Task: estimate the r2SCAN+rVV10 result for Rb5Li4CuMg2Zn3TeS9 (space group No. 44).
Answer: mean atomic volume 22.4 Å³ per atom

Task: estimate the DFT-r2SCAN result for In5Se (space group C2/m).
Answer: mean atomic volume 27.6 Å³ per atom

Task: estimate the DFT-r2SCAN result for Be27PoS26 (space group No. 160).
Answer: mean atomic volume 14.9 Å³ per atom

Task: estimate the DFT-r2SCAN result for GaO (space group No. 58).
Answer: mean atomic volume 14.8 Å³ per atom

Q: What does r2SCAN+U give for Sr2LaCuNi2Te2O12 (space group P21)?
A: The mean atomic volume is 12.7 Å³ per atom.

Q: What does r2SCAN+rVV10 give for Ga2Sb4O8S (space group No. 114)?
A: The mean atomic volume is 14.5 Å³ per atom.

Task: estimate the r2SCAN+U result for LiNd5Cu2Ta(SO4)6(TeO3)6 (space group No. 1).
Answer: mean atomic volume 13.9 Å³ per atom

Task: estimate the DFT-r2SCAN result for GaI3 (space group No. 36).
Answer: mean atomic volume 45.0 Å³ per atom
In experiments on GaI3 (P21/c), the volume is 41.08 Å³/atom (diffraction).

Q: What does DFT-r2SCAN give for Zr32O9N27 (space group P3m1)?
A: The mean atomic volume is 12.3 Å³ per atom.

Q: What does r2SCAN+rVV10 give for BiMgSbO6 (space group No. 102)?
A: The mean atomic volume is 11.9 Å³ per atom.

Task: estimate the DFT-r2SCAN result for BaFeSb2 (space group No. 139).
Answer: mean atomic volume 29.6 Å³ per atom

Task: estimate the DFT (LDA) result for TlScHf2N2 (space group No. 194).
Answer: mean atomic volume 14.4 Å³ per atom

Task: estimate the DFT-r2SCAN result for CaRe2O8 (space group No. 82).
Answer: mean atomic volume 14.8 Å³ per atom

Q: What does r2SCAN+rVV10 give for Ag2HgSiTe2Se2 (space group No. 5)?
A: The mean atomic volume is 27.6 Å³ per atom.

Task: estimate the DFT-r2SCAN result for Co8Ir15Zn9 (space group No. 187).
Answer: mean atomic volume 13.3 Å³ per atom

Task: estimate the DFT-r2SCAN result for Ce7Y2Pt2Pa2O24 (space group No. 71).
Answer: mean atomic volume 13.2 Å³ per atom

Q: What does DFT-r2SCAN give for Zr35Ru (space group No. 187)?
A: The mean atomic volume is 23.1 Å³ per atom.

Q: What does DFT-r2SCAN give for YPt5Si (space group No. 123)?
A: The mean atomic volume is 16.5 Å³ per atom.

Q: What does DFT-r2SCAN give for Y2CO (space group No. 141)?
A: The mean atomic volume is 15.2 Å³ per atom.

Q: What does DFT-r2SCAN give for TiOI2 (space group No. 36)?
A: The mean atomic volume is 45.4 Å³ per atom.

Task: estimate the rev-vdW-DF2 result for ZrTiSe4 (space group P2/m).
Answer: mean atomic volume 23.3 Å³ per atom
As measured, it has a volume of 23.13 Å³/atom (diffraction).

Task: estimate the r2SCAN+rVV10 result for InClF2 (space group No. 154).
Answer: mean atomic volume 17.0 Å³ per atom

Q: What does r2SCAN+rVV10 give for orthorhombic CsPbBr3 (space group No. 62)?
A: The mean atomic volume is 39.1 Å³ per atom.
Measurements on it find a volume of 39.83 Å³/atom (diffraction).

Q: What does r2SCAN+rVV10 give for KTlGa2S4 (space group No. 15)?
A: The mean atomic volume is 24.5 Å³ per atom.

Q: What does DFT-r2SCAN give for SrCaCuScO3S (space group No. 129)?
A: The mean atomic volume is 14.9 Å³ per atom.

Q: What does DFT-r2SCAN give for ScZr3N4 (space group No. 221)?
A: The mean atomic volume is 11.9 Å³ per atom.

Task: estimate the r2SCANh result for Bi3Ge5BPoO18 (space group No. 1).
Answer: mean atomic volume 14.0 Å³ per atom

Task: estimate the DFT-r2SCAN result for ordered Ge0.5Si0.5 (space group No. 166).
Answer: mean atomic volume 21.3 Å³ per atom

Q: What does r2SCAN0 give for Sr2ZrO4 (space group No. 61)?
A: The mean atomic volume is 15.2 Å³ per atom.

Q: What does r2SCAN+rVV10 give for Na2HI (space group No. 129)?
A: The mean atomic volume is 23.0 Å³ per atom.

Task: estimate the DFT-r2SCAN result for Ta2WZn2 (space group I4/mmm).
Answer: mean atomic volume 16.2 Å³ per atom

Task: estimate the DFT-r2SCAN result for KTi5Se8 (space group No. 12).
Answer: mean atomic volume 21.9 Å³ per atom